Computed values

DFT-PBE predicts that Mn2NF (R-3m) (remark: not the ground state) has a magnetization M of 1.5 μB per atom.
DFT-PBEsol predicts that TiVFe2 (P4/mmm) (ε_biax = +2% in the (001) plane, all other strains zero) has a magnetization M of 0.2 μB per atom.
DFT-PBE gives Fe2CoNi (Fm-3m) (pressurized to 6 GPa) a magnetization M of 2.0 μB per atom.
RPBE gives B2 CuTi (Pm-3m) (remark: doubtful) a magnetization M of 0.4 μB per atom.
As measured, unstrained CeSb (field-aligned paramagnetic phase above the 1/3 plateau, Fm-3m) has a saturation moment per atom of 1 μB (single crystal, SQUID magnetometry). DFT-PBEsol predicts that CeSb (Fm-3m) (-2% biaxial strain in the (001) plane) has a magnetization M of 0.3 μB per atom.
TPSS predicts that MnPbS2 (C2/m) has a magnetization M of 0.0 μB per atom.
r2SCANh gives La2FeScO6 (R-3) (remark: not the ground state) a magnetization M of 0.5 μB per atom.
DFT-PBEsol predicts that WMn (Cmmm) has a magnetization M of 0.6 μB per atom.
RPBE predicts that MnFe5Sn2Ge2 (Cm) has a magnetization M of 1.1 μB per atom.
DFT-PBEsol gives Fe5Pt3Ni2 (P4/mmm) (+1.5% [100] uniaxial strain) a magnetization M of 1.6 μB per atom.
PBE+U predicts that GdAuIn4 (Cmcm) has a magnetization M of 0.0 μB per atom.
DFT-PBEsol gives Fe2OS (C2/m) a magnetization M of 0.0 μB per atom.